* calcite (CCaO3): DFT-r2SCAN volume 12.3 Å³ per atom; vs experimental value: volume 12.23 Å³/atom (298 K, diffraction)
* MgCdCu2O4 [P4mm]: DFT (LDA) density of states within about 0.2 eV of the Fermi level 0.274 states/eV per atom
* AlCu2GaO4 [P-3m1], +1% uniaxial strain along [11-20]: SevenNet-0 (machine-learned potential) volume 10.9 Å³ per atom
* AgGaSeTe [P4/mmm]: PET-OMAD-S (machine-learned potential) formation energy -0.16 eV per atom
* As2PbS4 [Pnma], -1.5% uniaxial strain along [001]: DFT-PBE electron effective mass 0.27 electron masses
* Pb8Se7Te [C2/m], -2% biaxial strain in the (100) plane: DFT-PBEsol energy relative to the unstrained cell 4.987 meV/atom, mean in-plane stress, positive in tension -1.395 GPa
* CrPCl, sheet, +2% uniaxial strain in its plane, at right angles to a shortest lattice vector: HSEsol (remark: doubtful) electron affinity 5.30 eV
* C2N2S2Sr [C2/c]: GLLB-SC (remark: doubtful) electron effective mass 1.71 electron masses